According to HSE06, Na₃BO₃ (P6₃/m) has a calculated min. direct gap of 4.45 eV.
According to HSE06, CuNaO (I4/mmm) has a calculated min. direct gap of 2.81 eV.
According to HSE06, Mn₂O₃ (R3̄) has a calculated min. direct gap of 2.22 eV. In the lab, Mn2O3 (ζ, perovskite, P-1) shows a band gap of 0.45 eV (direct).
According to HSE06, BaAs₂ (Pc) has a calculated min. direct gap of 0.85 eV.
According to HSE06, Sc₂HgLi₂Te₅ (P3m1) has a calculated min. direct gap of 1.68 eV.
According to r2SCAN, Na₃Sb₅O₁₃ (R3m) has a calculated min. direct gap of 3.00 eV.
According to r2SCAN, FeLuGd₂O₆ (Cmc2₁) has a calculated min. direct gap of 2.80 eV.
At the PBE level, VSr₃KAs₄ (R3m) shows a calculated min. direct gap of 0.80 eV.
At the r2SCAN level, SiB₂O₅ (I4̄) shows a calculated min. direct gap of 6.95 eV.
According to HSEsol, PbTl₂Br₆ (Fm3̄m) has a calculated min. direct gap of 0.93 eV, a calculated electronic band gap Eg with SOC included of 0.86 eV, a crystal density of 6.30 g/cc and an E_compound − E_competing phases of 122 meV per atom.
At the HSE06 level, TlI-type AgCl (Cmcm) shows a calculated min. direct gap of 3.52 eV. Experiment gives AgCl (Fm-3m) a smallest direct gap of 5.15 eV (single crystal, direct transition at zone centre).
At the HSE06 level, BaB2Se4 (I4/m) shows a calculated min. direct gap of 3.28 eV.
According to HSE06, LiClO4·H2O (P1) has a calculated min. direct gap of 8.12 eV.
At the r2SCAN level, GaMgLuO₄ (R3m) shows a calculated min. direct gap of 3.38 eV.
According to HSE06, CaB₂H₈ (P4₁2₁2) has a calculated min. direct gap of 7.67 eV, a crystal density of 0.88 g/cc and an E_compound − E_competing phases of 12 meV per atom. In experiments on CaB2H8 (phase not stated), the density is 1.069 g/cm³.
At the HSE06 level, TaTl₃S₄ (P6₃) shows a calculated min. direct gap of 3.72 eV. Measurements on TaTl3S4 (I-43m) find a band gap of 2.6 eV.
At the HSE06 level, AlCuSi₂N₄ (I4̄) shows a calculated min. direct gap of 4.13 eV.
At the r2SCAN+rVV10 level, Sc₂CF₂ (Cmce) shows a calculated min. direct gap of 1.71 eV.
According to HSE06, MgC₂O₄ (P2₁/c) has a calculated min. direct gap of 5.45 eV, a crystal density of 2.57 g/cc and an E_compound − E_competing phases of 94 meV per atom.
According to HSE06, TaLiF₆ (P4₂/m) has a calculated min. direct gap of 8.41 eV.
At the HSE06 level, AlMgLiF₆ (P2) shows a calculated min. direct gap of 10.24 eV.
According to HSE06, Lu3AuO4 (Cmcm) has a calculated min. direct gap of 2.26 eV.
At the r2SCAN+U level, Pd₂MnNaO₆ (Cmcm) shows a calculated min. direct gap of 1.08 eV.
According to HSEsol, Sb₂Se₂S (Pnma) has a calculated min. direct gap of 1.66 eV, a calculated electronic band gap Eg with SOC included of 1.46 eV, a crystal density of 5.39 g/cc and an E_compound − E_competing phases of -3 meV per atom. Measurements on Sb2Se2S (alloy, Pnma) find a band gap of 1.25 eV (nanostructure, optical absorption).
At the HSE06 level, TiOSe (P4/nmm) shows a calculated min. direct gap of 1.26 eV.
According to HSE06, monoclinic NiNaO₂ has a calculated min. direct gap of 2.51 eV and a crystal density of 4.82 g/cc. Experiment gives it a density of 4.72 g/cm³ (monoclinic low-temperature form).
At the HSE06 level, PtRaI₆ (P4₂/m) shows a calculated min. direct gap of 1.17 eV.
At the r2SCAN0 level, BeCsF₃ (Ama2) shows a calculated min. direct gap of 10.05 eV, a crystal density of 3.49 g/cc and an E_compound − E_competing phases of 1 meV per atom.
According to HSE06, Ba2ZnSb2 (Ibam) has a calculated min. direct gap of 0.99 eV.
According to HSE06, VCuRb₂S₄ (Fddd) has a calculated min. direct gap of 2.25 eV.
According to r2SCAN, Sr2Fe3O3Se2 (Pbam) has a calculated min. direct gap of 0.91 eV.
At the HSE06 level, TaAgK₂Se₄ (Fddd) shows a calculated min. direct gap of 2.85 eV.